Calculated properties

PtCo3Pd in Imm2, constrained to the FeCo3Pd lattice / HISS / calculated bandgap: 0.00 eV
ScBiO4 in Cmmm / HSE06 / formation energy from the elements: -2.03 eV/atom
ZnNbVO6 in Cm / RPA@r²SCAN / formation energy from the elements: -2.34 eV/atom
CaC2-II in C2/c / rMS-RPBEl (remark: doubtful: it includes the strain energy of another functional's geometry) / formation energy from the elements: -0.08 eV/atom; vs expt.: CaC2 (I4/mmm): formation enthalpy = -14.2 kcal/mol (298 K)
TaNb2 in Cmmm / LDA (remark: doubtful: it includes the strain energy of another functional's geometry) / formation energy from the elements: 0.02 eV/atom
TaZr2C in Cmmm / PET-OMat-S (machine-learned potential) (remark: without LO-TO splitting) / maximum zone-center phonon frequency (no LO-TO splitting): 641 cm⁻¹
SrCaRu2O6 in C2/m / PBEsol / minimum optical phonon frequency ω_min at the Γ point (imaginary modes negative): 69.08 cm⁻¹
RhCu2Al4 in Cmmm, +1% (001) biaxial strain / LDA / DOS near E_F (about ±0.2 eV): 0.240 states/eV per atom
SmZn2Ge2 in I4/mmm / r²SCAN / net spin moment: 1.21 Bohr magnetons per atom
W2MoSiC4 in P3m1, biaxially strained by -3% in the (0001) plane, cell otherwise fixed / r²SCAN / DOS near E_F (about ±0.4 eV): 0.452 states/eV per atom / average in-plane stress (σ_xx + σ_yy)/2 (tensile > 0): -17.58 GPa
TaSnSe4 in P-3m1 / LDA / DOS near E_F (about ±0.2 eV): 0.378 states/eV per atom
Cd3BeSeTe3 in P3m1 / PET-OMat-S (machine-learned potential) / Hill shear modulus: 15.46 GPa / E_Hill: 41.10 GPa / C11: 57.94 GPa / C12: 30.09 GPa / C13: 26.04 GPa / C33: 83.13 GPa
CH4N2O in Pnma / M06-HF / calculated bandgap: 12.45 eV
Pt3Co2 in Cmmm / BEEF-vdW / DOS near E_F (about ±0.2 eV): 0.919 states/eV per atom / degree of spin polarisation around E_F: -66.10 % / largest atomic spin magnetic moment: 1.991 μ_B
RhLi7 in Fm-3m, +3.38% shear strain between [001] and [110] / HSE06 / DOS near E_F (about ±0.2 eV): 0.318 states/eV per atom / strain energy: 0.636 meV per atom / shear stress component: 0.460 GPa
MgZnCo4S8 in F-43m, -3% (111) biaxial strain / PBEsol / strain energy: 19.69 meV per atom / average in-plane stress (σ_xx + σ_yy)/2 (tensile > 0): -6.646 GPa
IrNi5 in P-62m / AM05 / DOS near E_F (about ±0.2 eV): 1.600 states/eV per atom / degree of spin polarisation around E_F: -54.20 % / largest atomic spin magnetic moment: 0.702 μ_B
CaGa2Se2Te2 in Cccm, +3.6% (001) biaxial strain / HSE06 / unit-cell parameter a: 6.793 Å / lattice parameter b: 11.33 Å / length of lattice vector c: 11.07 Å / theoretical density: 4.622 g/cm^3 / mean distance to the closest neighbouring atom: 2.632 Å / distance from selenium to the closest atom in its first coordination shell: 2.456 Å
C6H7N3O3 in P21/c, biaxially strained by +1.6% in the (001) plane, cell otherwise fixed / HSE06+D3(BJ) (remark: doubtful) / electron effective mass m*: 4.29 m0
Nb3Mo2CrC2N4 in Cm / r²SCAN / calculated bandgap: 0.00 eV
NiO in R-3m, +0.75% axial strain in the [1-100] direction / HSE06 / largest atomic spin magnetic moment: 1.667 μ_B; vs expt.: unstrained NiO (rhombohedral, R-3m): ordered moment = 2 μB (for Ni, neutron diffraction)
HfSn4S7Se3 in P3m1 / r²SCAN+rVV10 / formation energy from the elements: -0.77 eV/atom
RuB in P-6m2, under 4.5 GPa pressure / r²SCAN / R(589 nm): 42.98 % / real part of the complex refractive index at 589 nm: 3.370 / optical extinction coefficient at a wavelength of 589 nm: 2.131 / real part of the complex refractive index at 193 nm: 2.419 / optical extinction coefficient at a wavelength of 193 nm: 2.085
Mg2Pd in Fm-3m / r²SCAN / DOS near E_F (about ±0.2 eV): 0.307 states/eV per atom / Fermi velocity averaged over the Fermi surface: 10.55 10⁵ m/s / Hill shear modulus: 20.82 GPa / E_Hill: 56.19 GPa / C11: 100.0 GPa / C12: 43.26 GPa
Sn5C4Si in Cm / HSE06 / calculated bandgap: 0.00 eV
SnSb2Te4 in R-3m / HSEsol / calculated E_g (direct): 0.458 eV
InCuFe2S4 in I-42m, constrained to the InCuFe2Se4 lattice / OFR2 / DOS near E_F (about ±0.2 eV): 0.451 states/eV per atom / largest atomic spin magnetic moment: 3.205 μ_B
AlB2N2As in P3m1 / PBEsol / volume: 10.0 Å³ per atom
Sc6RuTe2 in P-62m, -2.25% uniaxial strain along [1-100], other dimensions held / r²SCAN / calculated bandgap: 0.00 eV
cubic perovskite TlNiF3 in Pm-3m, -2% biaxial strain in the (110) plane / Hartree-Fock (remark: doubtful: the result may have an error that comes from the set-up or the analysis) / largest atomic spin magnetic moment: 1.913 μ_B
Hf2ZrO in Cc, +1% (001) biaxial strain / r²SCAN / unit-cell parameter a: 9.781 Å / lattice parameter b: 5.667 Å / length of lattice vector c: 6.055 Å / theoretical density: 10.92 g/cm^3 / mean distance to the closest neighbouring atom: 2.255 Å / distance from oxygen to the closest atom in its first coordination shell: 2.243 Å
SnFe3 in Pm-3m / OFR2 / DOS near E_F (about ±0.2 eV): 0.656 states/eV per atom / Fermi velocity averaged over the Fermi surface: 3.464 10⁵ m/s / degree of spin polarisation around E_F: -9.17 % / largest atomic spin magnetic moment: 2.431 μ_B; vs expt.: SnFe3 (P63/mmc): ordered moment = 2.27 μB (single crystal, for Fe, 2 K, SQUID saturation magnetisation per Fe)